First-principles data

[VASP (mBJ)] Al₂GaInP₄ (thickness 1.4 µm, doping 3e16 cm⁻³): reverse breakdown voltage = 75.0 V, threshold for impact ionisation by electrons = 3.41 eV
[r2SCAN] Rh₃AsTe₃ [Cm], spin-unpolarized: E_form = -0.41 eV atom⁻¹
[r2SCAN] Sm₃Sc₃Pd₂Au [P6̄2m] (remark: 4f moments left out): maximum local magnetic moment = 0.15 Bohr magnetons, J_s = 0.08 T, magnitude of the spin polarisation of the Fermi-level density of states = 1 %, energy advantage of parallel spin alignment over the best alternative arrangement = 10 meV per magnetic atom
[r2SCAN] BaRh₄Ge₃ [P4/mmm]: γ (most stable face and termination) = 0.86 J m⁻²
[r²SCAN+rVV10] α-UOF₄: volume = 15.6 A^3/atom; vs experiment: volume = 15.56 Å³/atom (diffraction)
[r²SCAN+U] NaNi3O6 [Cm] (remark: the magnetic order is undecided): maximum local magnetic moment = 0.91 Bohr magnetons, J_s = 0.10 T, energy advantage of parallel spin alignment over the best alternative arrangement = 0.0 meV per magnetic atom
[r²SCAN+rVV10] LiPaO₃(011) surface [Immm]: ionization potential = 6.09 eV
[r2SCAN] Rh₄Ga₅ [C2/m]: E_form = -0.67 eV atom⁻¹